[r2SCAN+U] clinopyroxene CoCaSi2O6: volume per atom = 11.1 Å^3/atom [lab value: volume = 11.09 Å³/atom (diffraction)]